First-principles data

DFT (PBEsol) run on GaKS2 (space group #5) finished: formation energy = -1.00 eV atom⁻¹
mBEEF run on YSi2 (space group #191) (remark: doubtful: it includes the strain energy of another functional's geometry) finished: formation energy = -0.45 eV atom⁻¹
AM05 run on Ga2Pt2Y (space group #129) (remark: doubtful: it includes the strain energy of another functional's geometry) finished: formation energy = -0.94 eV atom⁻¹
DFT-LDA run on SnAl4Ca2Ge (space group #65) (remark: doubtful: it includes the strain energy of another functional's geometry) finished: formation energy = -0.26 eV atom⁻¹
DFT (PBEsol) run on Cd2TeSSe4 (space group #12), 2/2 SL finished: formation energy = -0.14 eV atom⁻¹
HSE06 hybrid DFT run on BaSr2Mg (space group P4mm) finished: formation energy = -0.03 eV atom⁻¹
DFT (PBEsol) run on Y2CuAgO4 (space group P-6m2), 1 + 1 superlattice finished: formation energy = -2.37 eV atom⁻¹
DFT (PBEsol) run on A15 AlNb3 (space group #223) finished: formation energy = -0.18 eV atom⁻¹; vs lab value: formation enthalpy = -77 kJ/mol (powder, 298 K, Knudsen effusion vapour pressure)
r2SCAN meta-GGA run on NiCoPdMoGe2 (space group #99), 2/2 SL finished: formation energy = -0.15 eV atom⁻¹
SevenNet-0 (machine-learned potential) run on Ni3HgGa2 (space group P4/mmm) finished: formation energy = -0.23 eV atom⁻¹
DFT (PBEsol) run on Ag2Zn2InGa (space group Pm) finished: formation energy = 0.03 eV atom⁻¹
MACE-MPA-0 (machine-learned potential) run on GaLaSe2 (space group #31) finished: formation energy = -1.38 eV atom⁻¹
PET-OMAD-S (machine-learned potential) run on Pb2Ir (space group #225) finished: formation energy = 0.19 eV atom⁻¹
HSE06 hybrid DFT run on SnAgCo2 (space group #123) (remark: doubtful: it includes the strain energy of another functional's geometry) finished: formation energy = 0.27 eV atom⁻¹
DFT (PBEsol) run on orthorhombic CrB finished: formation energy = -0.58 eV atom⁻¹; vs lab value: formation enthalpy = -78.9 kJ/mol, or -0.409 eV/atom (orthorhombic, 298 K)
PET-MAD-S 1.6 (machine-learned potential) run on ZnCN2 (space group R-3m) finished: formation energy = -0.17 eV atom⁻¹
SCAN+rVV10 run on AuPtBa2 (space group #160) (remark: doubtful: it includes the strain energy of another functional's geometry) finished: formation energy = -0.72 eV atom⁻¹
DFT (PBEsol) run on SnNi2La2SiN2 (space group #11), 2/2 SL finished: formation energy = -0.95 eV atom⁻¹
r2SCAN meta-GGA run on ordered Ru2Si0.5Ge0.5 (space group #14), 2/2 SL finished: formation energy = -0.24 eV atom⁻¹
r2SCAN meta-GGA run on SrCaMgPAs (space group Cmc21) (remark: doubtful: it includes the strain energy of another functional's geometry) finished: formation energy = -1.28 eV atom⁻¹
DFT (PBEsol) run on Ga2PdLaSi (space group #44) finished: formation energy = -0.78 eV atom⁻¹
DFT (PBEsol) run on PtCuSc3 (space group #10), 1/1 SL finished: formation energy = -0.56 eV atom⁻¹
r2SCAN meta-GGA run on ZnPd4Sr2Ge3 (space group #115) finished: formation energy = -0.71 eV atom⁻¹
PET-OMat-S (machine-learned potential) run on Fe2CoMn (space group #123), 4/4 SL finished: formation energy = 0.02 eV atom⁻¹
HSE06 hybrid DFT run on Ru2Hf2SiGe (space group #187), 1/1 SL finished: formation energy = -0.75 eV atom⁻¹
DFT (PBEsol) run on Cd3Zn3Co2Mg4 (space group #166), 1/1 SL finished: formation energy = -0.01 eV atom⁻¹
N12 run on GaInCo4Nb4 (space group #83), 1/1 SL (remark: doubtful: it includes the strain energy of another functional's geometry) finished: formation energy = -0.27 eV atom⁻¹
DFT-LDA run on Bi2Sn2InTl (space group #6), 2/2 SL finished: formation energy = 0.06 eV atom⁻¹
TPSS run on PtNiTi6 (space group #200), 1/1 SL (remark: doubtful: it includes the strain energy of another functional's geometry) finished: formation energy = -0.40 eV atom⁻¹
HSE06 hybrid DFT run on V2GaInO8 (space group #2), 2/2 SL finished: formation energy = -2.12 eV atom⁻¹
MACE-MPA-0 (machine-learned potential) run on inverse Heusler CoMn2Ge (space group #216) finished: formation energy = -0.17 eV atom⁻¹
MACE-MPA-0 (machine-learned potential) run on BaAg2As2 (space group I4/mmm) finished: formation energy = -0.50 eV atom⁻¹